With PBE, we obtain for Al<sub>3</sub>AsSb<sub>2</sub> in P3m1 a calculated minimum direct band gap of 0.342 eV.
Calculations on the (110) surface of rock-salt LiCl in Fm-3m (14.3 Å film) with HSE06@PBE yield a calculated minimum direct band gap of 6.404 eV. When bulk LiCl (Fm-3m) is measured, the band gap is 9.5 eV (approximate, exciton absorption not clearly separated, optical absorption).
With LDA, we obtain for a 2D sheet of Br<sub>6</sub>GeZn in R3 (5-layer slab) a calculated minimum direct band gap of 1.183 eV.
With HSE06@PBE, we obtain for PbSSeSn(11-20) in R3m (6.4 Å thick film) a calculated minimum direct band gap of 1.213 eV.
With PBE0@PBE, we obtain for a 2D sheet of SSe<sub>3</sub>Sn<sub>2</sub> in P2<sub>1</sub>/m (1-layer) a calculated minimum direct band gap of 2.344 eV.
With rev-vdW-DF2, we obtain for a sheet of WSeTe in P63mc (2 layers) a calculated minimum direct band gap of 0.857 eV.
With PBE+D3, we obtain for a sheet of In2GaSe3 in Cm (2 layers) a calculated minimum direct band gap of 1.185 eV.
Calculations on Bi<sub>2</sub>Li<sub>2</sub>SSe<sub>3</sub> in Imm2 with PBE0@PBE yield a calculated minimum direct band gap of 1.433 eV.
With HSE06@PBE, we obtain for AlGa<sub>4</sub>P<sub>5</sub>(100) in Imm2 (3.9 Å thick film) a calculated minimum direct band gap of 2.712 eV.
Calculations on monoclinic strontium zinc tungstate(010) (5.6 Å thick film) with PBEsol yield a calculated minimum direct band gap of 3.136 eV.
Calculations on a (110) thin film of indium phosphide (InP) (thickness ~10 Å, As replacing the outermost P atoms) with PBEsol yield a calculated minimum direct band gap of 0.962 eV.
Calculations on SSe<sub>3</sub>W<sub>2</sub> in Cm with r2SCAN+D3(BJ) yield a calculated minimum direct band gap of 1.587 eV.
Calculations on wurtzite cadmium telluride(10-10) in P6<sub>3</sub>mc (16.2 Å thick film) with HSE06 yield a calculated minimum direct band gap of 1.829 eV. As measured, CdTe (P63mc) has a band gap of 1.47 eV (film, UV-Vis absorption).
Calculations on In<sub>2</sub>P<sub>3</sub>Tl in P3m1 with HSEsol yield a calculated minimum direct band gap of 0.589 eV.
With r2SCAN+SOC, we obtain for BInP<sub>2</sub>(11-20) in R3m (9.1 Å thick film) a calculated minimum direct band gap of 0.755 eV.
Calculations on GaInN<sub>2</sub> in Pmn2<sub>1</sub> with HSE06@PBE yield a calculated minimum direct band gap of 1.297 eV. As measured, In0.5Ga0.5N (alloy, wurtzite, P63mc) has a band gap of 1.75 eV (film, 295 K, optical absorption).
With HSE06@PBE, we obtain for MoSeTe in R3m a calculated minimum direct band gap of 1.797 eV.
Calculations on the (100) surface of Pb4SnSe5 in I4/mmm (4.4 Å film) with r²SCAN yield a calculated minimum direct band gap of 1.642 eV.
Calculations on CdS<sub>2</sub>Zn in R3m with GLLB-SC yield a calculated minimum direct band gap of 2.512 eV.
With HSE06, we obtain for MgO<sub>2</sub>Zn(010) in C2/m (7.5 Å thick film) a calculated minimum direct band gap of 2.439 eV. As measured, MgO2Zn (alloy, P63mc) has a band gap of 4.5 eV (film).
With HSE06@PBE, we obtain for the (100) surface of Ba2CdAs2 in Cmc21 (9.1 Å film) a calculated minimum direct band gap of 1.073 eV.
Calculations on Al<sub>4</sub>As<sub>3</sub>Sb in Cm with HSE06@PBE yield a calculated minimum direct band gap of 1.639 eV.
Calculations on rock-salt sodium chloride with PBE yield a calculated minimum direct band gap of 5.200 eV. In the lab, it shows a band gap of 9.1 eV.
With PBEsol, we obtain for the (010) surface of GeSiO4 in Cc (13.3 Å film) a calculated minimum direct band gap of 1.244 eV.
Calculations on the (11-20) surface of Pb2SnS2Se in P3m1 (6.4 Å film) with WC yield a calculated minimum direct band gap of 0.800 eV.
With HSE06, we obtain for a (100)-oriented surface of gallium phosphate (GaPO<sub>4</sub>) in I-4 (9.9 Å thick film) a calculated minimum direct band gap of 5.105 eV. As measured, bulk GaPO4 (P3121) has a band gap of 7.1 eV.
Calculations on a sheet of γ-GaSe in R3m (1 layer) with r2SCAN+D3(BJ) yield a calculated minimum direct band gap of 2.660 eV. Experimentally, GaSe (R3m) has a band gap of 3.5 eV (film, doped, 1 layer, 77 K, Scanning tunnelling spectroscopy).
With HSE06@PBE, we obtain for Al<sub>2</sub>GaP<sub>3</sub>(11-20) in P3m1 (3.8 Å thick film) a calculated minimum direct band gap of 3.061 eV.
Calculations on a (11-20)-oriented surface of bismuth antimonide (BiSb) in R3m (8.9 Å thick film) with PBE (remark: doubtful: the gap is so narrow that the bands may be crossed or inverted) yield a calculated minimum direct band gap of 0.347 eV.
With PBEsol, we obtain for Al<sub>2</sub>PSb in P3m1 a calculated minimum direct band gap of 0.229 eV.
Calculations on Ge<sub>3</sub>Si<sub>2</sub>Sn in P3m1 with HSE06 yield a calculated minimum direct band gap of 0.540 eV.
With PBE, we obtain for wurtzite indium antimonide(11-20) (4.7 Å thick film) a calculated minimum direct band gap of 1.399 eV. Experimentally, bulk InSb (sphalerite, F-43m) has a band gap of 0.17 eV (300 K, direct).